Calculated properties

Crystal	Space group	Case	experiment	Theory	Remark	Result
LuGa3O6	Cm	-	-	MACE-MPA-0 (machine-learned potential)	-	cell volume per atom 12.5 Å³/atom
TaNF	P3m1	-	-	rev-vdW-DF2	-	cell volume per atom 13.4 Å³/atom
Sn2Pt2S7Se	P3m1	biaxial ε∥ = -1.5%, (0001) plane	-	LDA	-	electron band mass 0.37 m_e
LaAl2GaO6	R3	-	-	GGA-PBEsol	-	density ρ 5.736 g/cm^3; avg. NN distance rNN 1.958 Å; unit-cell edge length a 5.176 Å; c 13.42 Å; mean distance between the lanthanum site and the 6 closest atoms 2.500 Å
LaYAl2O6	R32	-	-	MACE-MPA-0 (machine-learned potential)	without LO-TO splitting	ω_max(Γ) 731 cm-1
WS2 (tungsten(IV) sulfide)	P6_3/mmc	biaxial ε∥ = +3%, (0001) plane	-	PBE+D3(BJ)	-	out-of-plane strain ε⊥ for the (0001) orientation -0.932 %
YGa2Al3N6	Cm	-	-	GGA-PBE	-	density ρ 4.479 g/cm^3; avg. NN distance rNN 1.943 Å; unit-cell edge length a 11.84 Å; b 3.261 Å; c 7.766 Å; conventional unit-cell parameter β 103.4 deg
PdNiGe	P3m1	+0.8% biaxial strain in the (0001) plane	-	GGA-PBE	-	out-of-plane strain ε⊥ for the (0001) orientation -1.815 %
Co3SeSn2S	R3m	-	-	LDA	-	total magnetic moment per atom 0.09 Bohr magnetons per atom
Mg2SSe	R-3m	under biaxial strain of +2.4% in the (11-20) plane, other dimensions fixed	-	PBEsol+D3(BJ)	-	softest optical mode frequency at q = 0 (negative if unstable) 127.2 cm-1
Na2NbSbO6	R3	-	-	GGA-PBE	-	cell volume per atom 13.5 Å³/atom
Gd3MnAlS7	P6_3	-	-	PBE+U	-	maximum atom-resolved spin moment 6.870 Bohr magnetons
NaLiSb2Se4	Pmm2	+2% uniaxial strain along [001]	-	HSE	-	calculated band gap 0.49 eV
HfZrAs2Br2	-	2D form	-	GGA-PBEsol	doubtful	mean density of states in a window of roughly ±0.2 eV centred on EF 0.206 states/eV per atom
K2AgBi	Cmcm	ε = +1.5% along [100], all other strain components zero	-	GGA-PBE	-	avg. NN distance rNN 3.266 Å; shortest Bi–X distance (X in the first shell) 2.820 Å; longest Bi–neighbour distance in the first coordination sphere 2.820 Å
Ba2LaRuO6	R-3	-	Ba2LaRuO6 (P-1): volume 15.59 Å³/atom (diffraction)	r²SCAN	-	cell volume per atom 15.7 Å³/atom